DFT results

Calculations on MoO₃-II (space group P2₁/m) with SCAN (remark: doubtful) yield a hole mass (harmonic mean over directions) of 1.709 m_e. Calculations on SeS₂ (space group C2) with PBE+D3(BJ) yield a hole mass (harmonic mean over directions) of 0.472 m_e and an energy of mixing from Se and S in the P3221 structure of 22.92 meV/atom. Calculations on ScLa2FeO6 (space group R-3) with PBE+U (remark: not the ground state) yield a hole mass (harmonic mean over directions) of 1.051 m_e and a largest spin moment on one atom of 4.104 μB. With DFT (PBEsol), we obtain for In₃GaAl₂As₆ (space group Pm) (remark: doubtful: the gap is so narrow that the bands may be inverted) a hole mass (harmonic mean over directions) of 0.063 m_e. With DFT (PBEsol), we obtain for KTl₂Bi₃S₆ (space group C2/m) (remark: doubtful: it relaxed to a cell whose proportions differ from the given one's by over 8%) a hole mass (harmonic mean over directions) of 0.399 m_e, a shear modulus (Hill average) of 24.40 GPa, a Young's modulus (Hill average) of 62.14 GPa, a highest zone-centre vibration of the computed cell of 241.8 cm⁻¹, an energy of mixing from TlBiS2 and KBiS2 in the R-3m structure of -1.593 meV/atom and a Poisson's ratio (Hill average) of 0.274. With AM05, we obtain for Pb₅S₄Se (space group Immm) (remark: doubtful) a hole mass (harmonic mean over directions) of 0.141 m_e. With PBE+D3(BJ), we obtain for Si₂AsP (space group Cm) a hole mass (harmonic mean over directions) of 0.465 m_e. With r²SCAN+D3(BJ)-ATM, we obtain for TiGeSi₂N₄O₂ (space group P1) (remark: doubtful) a hole mass (harmonic mean over directions) of 3.249 m_e. With DFT-LDA, we obtain for Pt4SeS7 (space group P3m1) a hole mass (harmonic mean over directions) of 0.853 m_e. With r2SCAN meta-GGA, we obtain for alpha-GeS (remark: doubtful) a hole mass (harmonic mean over directions) of 0.500 m_e. In the lab, it shows a hole mass of 1.59 m_e (orthorhombic layered, along b, 77 K, ARPES). With LAK, we obtain for a free-standing 2D crystal of BiSbSeS₂ a hole mass (harmonic mean over directions) of 1.373 m_e. With RPBE, we obtain for Sr2TiSnO6 (space group Fm-3m) (remark: doubtful) a hole mass (harmonic mean over directions) of 1.138 m_e. With r²SCAN+rVV10, we obtain for a free-standing 2D crystal of MoTe₄Br (space group P1̄) (2 layers) (remark: doubtful) a hole mass (harmonic mean over directions) of 0.907 m_e. Calculations on Ag₄AlGa₃O₈ (space group R3̄m) with LAK yield a hole mass (harmonic mean over directions) of 0.745 m_e. Calculations on YSc₂InN₄ (space group I4/mmm) with DFT (PBEsol) (remark: doubtful) yield a hole mass (harmonic mean over directions) of 0.431 m_e. With r2SCAN meta-GGA, we obtain for Rb₂KAsCl₅F (space group I4mm) (remark: doubtful) a hole mass (harmonic mean over directions) of 4.026 m_e. Calculations on SnGe₂Si₅ (space group Cm) with AM05 yield a hole mass (harmonic mean over directions) of 0.147 m_e and an energy of mixing from Sn3Si5 and Ge3Si5 in the Cm structure of 16.73 meV/atom. With DFT-LDA, we obtain for a free-standing 2D crystal of WMoO₆ (space group Pm) (2 layers) a hole mass (harmonic mean over directions) of 1.200 m_e. Calculations on W₃MoS₆O₂ (space group Cm) with PBE+D3(BJ) yield a hole mass (harmonic mean over directions) of 0.698 m_e and an energy of mixing from W3MoS8 and W3MoO8 in the Imm2 structure of 57.44 meV/atom. With GLLB-SC, we obtain for Mo₃SSe₅ (space group Cm) a hole mass (harmonic mean over directions) of 0.952 m_e. With DFT (PBE), we obtain for a sheet of 1T-HfS2 (space group P-3m1) (2 layers) a hole mass (harmonic mean over directions) of 0.259 m_e. With PBE+D3(BJ), we obtain for BiBr₃ (space group P3̄1m) a hole mass (harmonic mean over directions) of 1.263 m_e. Calculations on BiSbSeTe₂ (space group R3m) with GLLB-SC (remark: doubtful: the gap is so narrow that the bands may be inverted) yield a hole mass (harmonic mean over directions) of 0.099 m_e. Calculations on Ca2Mg2CdO5 (space group Immm) with DFT (PBEsol) yield a hole mass (harmonic mean over directions) of 1.574 m_e and an energy of mixing from Mg4CdO5 and Ca4CdO5 in the Immm structure of 38.32 meV/atom. With DFT (PBE), we obtain for KNa₃Te₂ (space group P4̄m2) (remark: doubtful) a hole mass (harmonic mean over directions) of 0.892 m_e. Calculations on a free-standing 2D crystal of beta-ZrNCl (2 layers) with r²SCAN+D3(BJ) yield a hole mass (harmonic mean over directions) of 1.399 m_e. With PBE+D3(BJ), we obtain for a sheet of InGaTe2 (space group P63mc) (3 layers) a hole mass (harmonic mean over directions) of 0.904 m_e. Calculations on Ca₄Bi₂O (space group I4/mmm) with DFT (PBEsol) yield a hole mass (harmonic mean over directions) of 0.177 m_e. Calculations on K₂Na₂H₄Se₃S (space group Cm) with mBJ yield a hole mass (harmonic mean over directions) of 1.418 m_e. With PBEsol+D3(BJ), we obtain for Mg₄ZnO₅ (space group Immm) a hole mass (harmonic mean over directions) of 2.117 m_e. Calculations on Pd₂Se₂TeS (space group P2₁) with DFT (PBEsol) yield a hole mass (harmonic mean over directions) of 0.817 m_e. Calculations on Sn2SiGeO8 (space group Immm) with DFT-LDA yield a hole mass (harmonic mean over directions) of 1.606 m_e.